DFT results

Crystal	Symmetry	System	Theory	Remark	Result	expt.
Ga4PAs2Sb	I-4	-	LC-ωPBE	-	elastic Debye temperature θD 377.6 K	-
Sn2PtS3Se3	Cm	at 3 GPa	vdW-DF2	-	atomic volume 23.8 Å³/atom	-
YGaH6	R-3m	under biaxial strain of +2% in the (0001) plane, other dimensions fixed	HSE	-	lowest zone-center optical phonon frequency (negative if imaginary) -627.1 cm⁻¹	-
Fr2K4I4BrCl	Cm	-	TM	-	heat of formation -1.76 eV atom⁻¹	-
Ga5N4As	Imm2	at the lattice parameters of Al5N4As	DFT-LDA	-	density of states N(E) averaged over approximately EF ± 0.2 eV 0.080 states/eV per atom	-
TiPtS2Se2	P-3m1	at 4.5 GPa	r2SCAN+D3(BJ)	without LO-TO splitting	ω_max(Γ) 359 cm⁻¹	-
Zr3V2CN4	P3m1	-	PET-OMat-S (machine-learned potential)	-	VRH shear modulus G 123.2 GPa; Young's modulus (Voigt–Reuss–Hill average) 315.9 GPa; elastic tensor component C11 414.8 GPa; elastic tensor component C12 118.0 GPa; elastic tensor component C13 135.9 GPa; elastic tensor component C33 599.4 GPa	-
Sr3SnO4	Amm2	-	r²SCAN	-	electron effective mass m* 1.23 m₀	-
AgCu2AsTe4	I-42m	+1.6% biaxial strain in the (001) plane	PET-OMAD-S (machine-learned potential)	-	atomic volume 27.7 Å³/atom	-
RuGa2Al6	P-62m	-	TM	-	density of states N(E) averaged over approximately EF ± 0.2 eV 0.272 states/eV per atom	-
MgLuAlO4	Imma	-	r²SCAN	-	a-axis lattice constant 5.968 Å; b-axis length 6.274 Å; c-axis lattice parameter 8.610 Å; D_calc 5.980 g/cm^3; mean nearest-neighbour distance 1.985 Å; shortest Al–neighbor distance in the first coordination shell 1.919 Å	-
Sc2VPO8	I-4m2	-	r²SCAN	-	harmonic average of the effective mass of holes over crystal directions 5.195 m₀; Γ-point frequency of the computational cell's topmost phonon branch 1036 cm⁻¹; mixing energy relative to ScVO4 and ScPO4 in the I41/amd structure 8.478 meV/atom	-
Ti4N2PAs	P-6m2	-	MACE-MPA-0 (machine-learned potential)	-	K0 212 GPa	-
TiSnPtS6	R3	-1.2% biaxial strain in the (0001) plane	r2SCAN+D3(BJ)	-	atomic volume 20.5 Å³/atom	-
In3AlP3Sb	Pmm2	under biaxial strain of +3% in the (100) plane	optB88-vdW	-	E_strained − E_unstrained 16.47 meV/atom; half-trace of the in-plane stress tensor (compression negative) 3.023 GPa	-
Al4TiGeO10	Amm2	-	r2SCAN+D3(BJ)-ATM	-	atomic volume 9.9 Å³/atom	-
WRu3	P63/mmc	-	WC	-	calculated VBM–CBM gap 0.00 eV	-
CaLaAuZn	F-43m	-	vdW-DF-cx	-	heat of formation -0.56 eV atom⁻¹	-
Ti6Nb3NiPd2	Cmmm	[100], [001] shear strain component = +1.12%	optB86b-vdW	-	density of states N(E) averaged over approximately EF ± 0.4 eV 1.068 states/eV per atom	-
post-perovskite magnesium metasilicate	-	-1% axial strain in the [010] direction	r²SCAN	-	lowest zone-center optical phonon frequency (negative if imaginary) 213.6 cm⁻¹; average lattice thermal conductivity at 300 K 17.63 W m⁻¹ K⁻¹; Tr(κL)/3 at 300 K with zero isotopic mass variance 17.96 W m⁻¹ K⁻¹	unstrained MgSiO3 (enstatite, Pbca): thermal conductivity = 4.34 W/(m K) (293 K)
cadmium selenide	Pmmn	-	GGA-PBEsol	-	atomic volume 30.8 Å³/atom	CdSe (P63mc): volume = 28.05 Å³/atom (diffraction)
CdHg3Tl4Cl4	I-42m	-	DFT-LDA	doubtful: it includes the strain energy of another functional's geometry	mixing energy relative to HgTlCl and CdTlCl in the P4/nmm structure -11.35 meV/atom	-
Sc2Cu2GeSn	P3m1	-	WC	-	density of states N(E) averaged over approximately EF ± 0.2 eV 0.201 states/eV per atom	-
SrSnF6	Fm-3m	-	SevenNet-0 (machine-learned potential)	-	heat of formation -3.05 eV atom⁻¹	-
PtPdCu6	P4/mmm	-	AM05	-	atomic volume 12.3 Å³/atom	-
Ga5N2P3	R3m	-	r2SCAN+D3(BJ)	-	calculated VBM–CBM gap 0.00 eV	-
elpasolite-type Cs2NaAlF6	-	under biaxial strain of -1% in the (001) plane	PET-OMat-S (machine-learned potential)	-	lowest zone-center optical phonon frequency (negative if imaginary) 78.33 cm⁻¹	-
Cu2Sn3	P-3m1	-	r2SCAN-L	-	atomic volume 21.6 Å³/atom	-
HfZr2Ag	P4/mmm	-	PET-OMat-S (machine-learned potential)	-	lowest zone-center optical phonon frequency (negative if imaginary) 83.05 cm⁻¹	-
TiTaIn2	P4/mmm	-	GGA-PBEsol	-	atomic volume 18.7 Å³/atom	-
EuPtSn2Si	I4mm	-	GGA-PBEsol	-	elastic Debye temperature θD 222.2 K	-
AgBiSe	Pnma	-	HSE	-	calculated Eg (direct) 0.212 eV	-